Computed values

compound & space group & case & lab value & theory & remark & result \\
\hline
CuGaSSe & Cc & biaxial ε∥ = -0.75%, (001) plane & - & GGA-PBE & without LO-TO splitting & top zone-centre optical mode 319 cm^-1 \\
YScAl2O6 & P-3m1 & - & - & SevenNet-0+D3(BJ) (machine-learned potential) & - & elastic tensor component C44 129.4 GPa \\
rhodium dioxide (RhO2) & P4_2/mnm & - & formation enthalpy = -245 kJ/mol, or -0.846 eV per atom (extrapolated from measurements at 850 to 1,050 K, at 298 K, from a solid-state electrochemical cell's emf) & GGA-PBEsol & - & ΔEf -0.89 eV atom⁻¹ \\
rocksalt lithium chloride & - & biaxial ε∥ = -2%, (110) plane & - & PET-OMAD-S (machine-learned potential) & - & E_strain 3.242 meV per atom; mean in-plane stress (negative in compression) -1.664 GPa \\
Ruddlesden–Popper Ba3Sn2O7 & - & - & - & r2SCAN meta-GGA & - & V/N 15.5 Å^3/atom \\
MnCoPd3Pt3 & Pmm2 & on the lattice of MnCoPd3Fe3 & - & PW91 & - & density of states within about 0.2 eV of the Fermi energy 1.077 states/eV per atom; spin polarization near EF -28.63 %; maximum site-projected spin moment 3.743 μB \\
BaSrZr2O6 & P4/mmm & biaxial ε∥ = +0.75%, (001) plane & - & GGA-PBEsol & - & (001) out-of-plane strain -0.350 % \\
Fe2CoNi & P4/mmm & - & - & EAM (force field) & - & V/N 11.5 Å^3/atom \\